Simulation summary

With DFT-LDA, we obtain for a neutral sulfur vacancy (V_{S}) in Sc2TeS in R3m, #160 (28-atom cell) a N(E) within ~0.4 eV of EF of 0.514 states/eV per atom.

In the lab, undoped NbScO4 (monoclinic wolframite-type, P2/c) shows a band gap of 4.8 eV (powder, UV-vis diffuse reflectance). Calculations on a substitutional tin impurity at the niobium site (Sn_{Nb}) in wolframite-type NbScO4 in P2/c, #13 (1 in 8) with GGA-PBEsol yield a theoretical max. energy gap near EF of 3.495 eV and a theoretical HOMO-LUMO gap of 0.000 eV.